Computed values

Task: estimate the r2SCAN result for ZnCdIn4O8 (space group F-43m).
Answer: computed direct band gap 1.728 eV

Task: estimate the GW (G₀W₀@PBE) result for CaCl₄Mg (space group P4/mmm, #123).
Answer: computed direct band gap 5.678 eV

Q: What does PBEsol give for LaLuAl2O6 (space group I-42m) (+2% biaxial strain in the (001) plane, other dimensions held)?
A: The computed direct band gap is 3.909 eV.

Q: What does PBEsol give for Föppl-structure LiO (-1.5% biaxial strain in the (0001) plane)?
A: The εs is 8.4.

Task: estimate the PBE0@PBE result for Al3PAsSb (space group P3m1).
Answer: computed electronic band gap 1.77 eV

Task: estimate the PBE result for CO₂ (space group P3₂21, #154).
Answer: cell volume per atom 7.4 Å³/atom
As measured, CO2 (Pa-3) has a volume of 14.82 Å³/atom (150 K, diffraction).

Q: What does LDA give for Hg₂SSe (space group P4̄m2, #115) (-3.6% biaxial strain in the (100) plane) (remark: without LO-TO splitting)?
A: The highest optical phonon frequency at Γ is 259 1/cm.

Q: What does PBE give for PtSi (space group P213)?
A: The N(E) within ~0.2 eV of EF is 0.233 states/eV per atom.

Q: What does PBE+D3(BJ) give for Hf₃S₈Ti (space group P2/m, #10)?
A: The crystallographic density Dx is 5.615 g/cm³, the ⟨dNN⟩ is 2.487 Å, the lattice parameter a is 8.364 Å, the b lattice parameter is 3.548 Å, the c-axis length is 8.390 Å and the β (conventional cell) is 94.13 degrees.

Task: estimate the LDA result for BiI (space group P63/mmc).
Answer: average band velocity magnitude at EF 4.964 10⁵ m/s and ΔE relative to C2/m 678.9 meV atom⁻¹

Q: What does PBE give for Al₂AsN (space group P3m1, #156)?
A: The θD^el is 451.7 K.

Task: estimate the SevenNet-0 (machine-learned potential) result for Pb3ZrTi2O9 (space group P4/mmm).
Answer: enthalpy of formation -2.34 eV/atom